Calculated properties

crystal  symmetry  case  experiment  method  remark  volume per atom [Å^3/atom]
TaNbMoNi  F-43m  -  -  PBEsol  -  15.3
CdIn4As4Se  R3m  -  -  PBEsol  -  28.2
LiGaCl4  I-4  -  -  r2SCAN  doubtful: two programs disagree under PBEsol  26.5
Li5AuCu4  Cmmm  -  -  MS-B86bl  -  13.4
MgV2O6  C2/m  -  volume = 11.28 Å³/atom (diffraction)  r2SCAN  -  13.0
Hg2Cd3SSe4  Imm2  -  -  Stillinger-Weber (force field)  -  27.3
ZnHfSiO5  C2/c  -  -  PBEsol  -  12.9
TiOsCoGa  F-43m  -  -  HSEsol  -  12.8
AgHg2GaTe4  I-42m  -  -  HSE06  -  33.1
Ni2CuAl3  Cmmm  -  -  EAM (force field)  -  13.5
Ti4WIn3  P4/mmm  -  -  PBEsol  -  17.9
Rb2K3AgO2Te  Pmm2  +2% biaxial strain in the (100) plane  -  r2SCAN  -  32.5
BI3  P63/m  at p = 2 GPa  BI3 (P63/m) at ambient pressure: volume = 38.48 Å³/atom (diffraction)  PET-OMat-S+D3(BJ) (machine-learned potential)  -  32.3
K3Sb  P63/mmc  -  volume = 42.02 Å³/atom (diffraction)  PBEsol+D3(BJ)  -  38.9
CaF2  Pnma  -  CaF2 (Fm-3m): volume = 13.50 Å³/atom (100 K, diffraction)  PET-MAD-S 1.6 (machine-learned potential)  -  12.3
Sb2SO6  C2/c  (010) in-plane biaxial strain of -0.75%  -  r2SCAN  -  14.2
Mg2ZnO3  I4/mmm  -1.6% [001] uniaxial strain  -  PET-OMat-S+D3(BJ) (machine-learned potential)  -  9.5
chalcopyrite-ordered Ga2AsSb  -  -  -  HSE06  -  25.8
wurtzite MgTe  -  (0001) in-plane biaxial strain of -1.5%  unstrained MgTe (P63mc): volume = 32.42 Å³/atom (diffraction)  LDA  -  32.4
CaCo2SiSb  I4mm  -  -  HSE06  -  16.8
Ag2SiSe3  P21/c  -  -  PBEsol  -  23.3
white tin (Sn)  -  -3.6% [100] uniaxial strain  unstrained Sn (I41/amd): volume = 27.05 Å³/atom (diffraction)  PET-OMat-S (machine-learned potential)  -  28.2
BaSe3  P4/mbm  -  BaSe3 (P-421m): volume = 28.15 Å³/atom (diffraction)  PBEsol  -  25.9
wurtzite CdS  P63mc  +1% uniaxial strain along [0001]  unstrained CdS (P63mc): volume = 25.12 Å³/atom (diffraction)  r2SCAN+D3(BJ)-ATM  -  25.2
CsLiMnTe2  I-4m2  -  -  PBEsol  not the ground state  31.0
AlSiP  P3m1  -  -  PBEsol  -  20.4
Li5TaO5  C2/m  -  -  CAM-B3LYP  -  9.6
Cs2KCl3  P-3m1  -  -  PBEsol  -  37.3
BaZn2Ni  R-3m  -  -  MACE-MPA-0 (machine-learned potential)  -  23.8
BP  P63/mmc  at p = 2 GPa  BP (F-43m) at ambient pressure: volume = 11.68 Å³/atom (diffraction)  r2SCAN  -  10.2
TiPdNiSn  F-43m  -  -  r2SCAN+rVV10  -  15.2
Al4P3Sb  R3m  -  -  SOGGA  -  22.2